Computed values

L10 AuCu (P4/mmm), -0.5% biaxial strain in the (001) plane | r²SCAN | lowest optical phonon frequency at Γ (imaginary shown as negative) 134.1 cm⁻¹
alpha-tin monoselenide, +0.75% axial strain in the [010] direction | rev-vdW-DF2 | cell parameter a 11.73 Å | lattice parameter b 4.237 Å | unit cell dimension c 4.415 Å | ρ_calc 5.983 g/cm^3 | average nearest-neighbour interatomic distance 2.772 Å | minimum first-shell coordination distance d_min of Se 2.772 Å; vs experiment: SnSe (orthorhombic Pnma layered): a = 11.518, b = 4.162, c = 4.444 Å (295 K, Pnma setting, X-ray diffraction, on the paper's own axes); unstrained SnSe (Pnma): density = 6.179 g/cm³ (273 K)
La2N2S2Sn (P-6m2, #187) | PET-MAD-S 1.6 (machine-learned potential) (remark: without LO-TO splitting) | highest-frequency Γ mode without LO–TO splitting 508 cm⁻¹
NbO8Ti3 (P2/m, #10), +1.5% shear, axes [010] and [001] | PBE | average nearest-neighbour interatomic distance 1.978 Å | minimum first-shell coordination distance d_min of O 1.942 Å | d_max from O to its first coordination shell 2.047 Å
barium oxide (P4/nmm, #129), lattice fixed to that of PbO | r2SCAN+rVV10 | conduction-band effective mass 0.51 m₀; vs experiment: unstrained BaO (phase not stated): electron mass = 0.86 m_e (500 to 700 K, polaron, Hall mobility)
molybdenum ditelluride, sheet | PBE | average nearest-neighbour interatomic distance 2.730 Å | out-of-plane distance between the outermost atoms 3.613 Å | cell parameter a 3.545 Å | average distance from the Te site to its 3 nearest neighbors 2.730 Å
In4AlGaN6 (Cm) | LAK | conduction-band effective mass 0.13 m₀
CaMn2Sb2 (P-3m1, #164) | PBE | atomic volume 25.7 Å³ per atom
Eu3GaO (Pm-3m, #221), uniaxial [111] strain of +3%, laterally clamped | PBE | average nearest-neighbour interatomic distance 2.701 Å | minimum first-shell coordination distance d_min of Eu 2.500 Å | d_max from Eu to its first coordination shell 2.500 Å
Cd2Sn2S3Te (P3m1) | HSE06 | calculated energy gap 0.00 eV
wurtzite zinc telluride (P63mc, #186), -1.5% (0001) biaxial strain | PBEsol | calculated energy gap 1.28 eV; vs experiment: ZnTe (P63mc): band gap = 2.3 eV (nanostructure, micro-photoluminescence of single nanowires at room temperature)
LuTiO3Cl (C2/m), +1.6% biaxial strain in the (010) plane | PET-MAD-S 1.6 (machine-learned potential) | atomic volume 14.8 Å³ per atom
ZnSnN2 (P-6m2) | optB88-vdW (remark: doubtful: it includes the strain energy of another functional's geometry) | formation energy from the elements 0.71 eV/atom
Ge2SiSn (P3m1, #156) | rVV10 (remark: without LO-TO splitting) | highest-frequency Γ mode without LO–TO splitting 333 cm⁻¹
CaO6PbZr2 (Cmmm, #65) | MACE-MPA-0 (machine-learned potential) (remark: without LO-TO splitting) | highest-frequency Γ mode without LO–TO splitting 706 cm⁻¹
Ge2HfSi2Ti3 (Pmmm, #47) | rSCAN | near-Fermi-level density of states (DOS, window half-width ≈ 0.2 eV) 0.510 states/eV per atom
LuNaO2 (R-3m, #166) | PBE | ρ_calc 7.035 g/cm^3 | average nearest-neighbour interatomic distance 2.327 Å | cell parameter a 3.354 Å | unit cell dimension c 16.72 Å | average distance from the Na site to its 6 nearest neighbors 2.522 Å; vs experiment: a = 3.322, c = 16.495 Å
tin disulfide, sheet, uniaxial Δa/a0 = +1.6% at fixed transverse dimensions, with a the shortest lattice vector | PBE | E(ε) − E(0) 1.809 meV/atom | σ2D (uniaxial, tensile positive) 1.022 N/m
Hf4Se10Zr, sheet, biaxial in-plane strain ε = +2.4% | r²SCAN | electron affinity (EA) 4.95 eV
MgZnO2 (Pm), +2% biaxial strain in the (010) plane, other dimensions held | GLLB-SC | conduction-band effective mass 0.35 m₀
gallium(III) oxide (R3m, #160) | r²SCAN | calculated minimum vertical band gap 2.701 eV; vs experiment: Ga2O3 (β, monoclinic, C2/m): smallest direct gap = 4.76 eV
PbHgSeTe (R3m) | PBEsol | θD from elastic constants 123.3 K
BiHgO2 (P63/mmc, #194) | PBE | near-Fermi-level density of states (DOS, window half-width ≈ 0.2 eV) 0.583 states/eV per atom
Cd2SSe (P-4m2, #115), -1.2% (001) biaxial strain | HSE06@PBE | calculated energy gap 1.50 eV